DFT results

AlPO4 [P21]; r2SCAN; volume: 14 A^3/atom; vs measured: AlPO4 (P3221): volume = 12.88 Å³/atom (298 K, diffraction)
GeSb2Se5 [P2_1/m]; HSE06+D3; volume: 26 A^3/atom
GaBeSiP3 [P222_1]; r2SCAN+rVV10; volume: 18 A^3/atom
Al3Mo2Sr3 [Pmm2]; r2SCAN; volume: 30 A^3/atom
Hf6Ge [I4/mmm]; r2SCAN; volume: 22 A^3/atom
GaTi7 [Fm-3m]; r2SCAN; volume: 17 A^3/atom
V3B2O6 [Pnnm]; r2SCAN+U; volume: 10 A^3/atom
Ba2ZrMoO6 [P4/mmm]; r2SCAN+U; volume: 14 A^3/atom
Pd2NpSb [P6_3/mmc]; r2SCAN+rVV10; volume: 21 A^3/atom
SnSbTe [P-3m1]; r2SCAN; volume: 34 A^3/atom
TcSc2O5 [P-1]; r2SCAN; volume: 12 A^3/atom
RuTi2Si [I4/mcm]; r2SCAN; volume: 15 A^3/atom
MnTeCl6 [Pnn2]; r2SCAN+rVV10; volume: 25 A^3/atom
Mo6Co5Si7 [C2/m]; r2SCAN; volume: 12 A^3/atom
MnMoSb2 [P3m1]; r2SCAN+rVV10; volume: 23 A^3/atom
FePbCs2I5F [Cm]; r2SCAN+U; volume: 39 A^3/atom
NaSr5Ni5O15 [P1]; r2SCAN+U; volume: 12 A^3/atom
MnSi2Bi [P-1]; r2SCAN+rVV10; volume: 18 A^3/atom
VPbCsSe4 [Pnma]; r2SCAN+rVV10; volume: 32 A^3/atom
CrInBa2N4 [P-1]; r2SCAN; volume: 18 A^3/atom
Mn3Sc2Si [C2]; r2SCAN; volume: 16 A^3/atom
Fe3BiO6 [Pna2_1]; r2SCAN+U+rVV10; volume: 12 A^3/atom
Ga5K12Ge7H41 [Pm]; r2SCAN; volume: 16 A^3/atom
V2Zn2O7 [P-1]; r2SCAN; volume: 12 A^3/atom; vs measured: V2Zn2O7 (C2/m): volume = 12.71 Å³/atom (diffraction)
PbNaCs4NS3 [P-1]; r2SCAN; volume: 36 A^3/atom
NbLa2O5 [P2_1/c]; r2SCAN; volume: 14 A^3/atom
CuAg2PO4 [P2_1/c]; r2SCAN+rVV10; volume: 12 A^3/atom
RhSc3FeCu3O9 [P3m1]; r2SCAN+U; volume: 12 A^3/atom
Cd3BeAu4 [I4/mmm]; r2SCAN+rVV10; volume: 18 A^3/atom
VCu2Zn [Pmma]; r2SCAN; volume: 13 A^3/atom
CuSrSF [P4/nmm]; r2SCAN; volume: 17 A^3/atom; vs measured: volume = 16.94 Å³/atom (diffraction)
SiAs [Fd-3m]; r2SCAN; volume: 39 A^3/atom